- Cr2SiO4 [Fddd]: r2SCANh computed minimum direct band gap 3.58 eV, volumetric mass density 4.27 g cm⁻³, energy relative to competing phases 56 meV/atom
- SrHf2O5 [Immm]: DFT-r2SCAN computed minimum direct band gap 2.59 eV
- Ga₃VO₆ [#15]: r2SCAN+U computed minimum direct band gap 1.86 eV
- 1T-germanium disulphide [#164]: r2SCAN+rVV10 computed minimum direct band gap 1.49 eV
- Ba₂HfNbTe₆ [#2]: r2SCAN+rVV10 computed minimum direct band gap 0.52 eV
- PtSnO₄ [#10]: DFT-HSE06 computed minimum direct band gap 1.54 eV
- Ti2WO6 [P42/mnm]: r2SCAN+U computed minimum direct band gap 0.92 eV
- Hf₂SnO₅ [#160]: r2SCAN+rVV10 computed minimum direct band gap 2.73 eV
- rock salt lithium fluoride: DFT-HSE06 computed minimum direct band gap 11.79 eV [measured: band gap = 13.7 eV (rock salt, mostly low-temperature values)]
- CsFeO₂ [#138]: r2SCAN+U computed minimum direct band gap 3.27 eV
- Ba3SrCa4Si4 [Pm]: DFT-HSE06 computed minimum direct band gap 0.69 eV
- Fe₄AlGeO₈ [#146]: DFT-HSE06 computed minimum direct band gap 1.51 eV
- AlNbMoO7 [P2/c]: r2SCAN+rVV10 computed minimum direct band gap 3.15 eV
- Cr₃Ta₇O₁₉ [#6]: DFT-HSE06 computed minimum direct band gap 0.71 eV
- Bi₄IrO₉ [#1]: DFT-HSE06 computed minimum direct band gap 0.99 eV
- K₂BC₃N₃ [#43]: DFT-HSE06 computed minimum direct band gap 3.44 eV
- LiY₂Cr₃O₆(CO₃)₂ [#2]: DFT-HSE06 computed minimum direct band gap 4.81 eV
- (NH4)2KSiF7 [P212121]: DFT-HSE06 computed minimum direct band gap 8.69 eV
- Fe₂O₂(OH)₂·H₂O [#4]: r2SCAN+U+rVV10 computed minimum direct band gap 2.20 eV
- PtTi₂O₆ [#14]: DFT-r2SCAN computed minimum direct band gap 1.06 eV
- AsSe₂ [#5]: DFT-HSE06 computed minimum direct band gap 1.76 eV
- PbMg₂O₄ [#74]: DFT-HSE06 computed minimum direct band gap 1.69 eV
- zinc thioindate [#82]: DFT-HSE06 computed minimum direct band gap 2.65 eV, computed band gap in the presence of spin-orbit coupling 2.62 eV [measured: ZnIn2S4 (hexagonal, P63mc): band gap = 2.4 eV (powder, UV-vis diffuse reflectance), optical gap = 2.44 eV (powder, hydrothermal flower-like particles about 1 um across, approximate value, UV-vis diffuse reflectance)]
- PbHfO₄ [#13]: DFT-HSE06 computed minimum direct band gap 3.27 eV, computed band gap in the presence of spin-orbit coupling 3.19 eV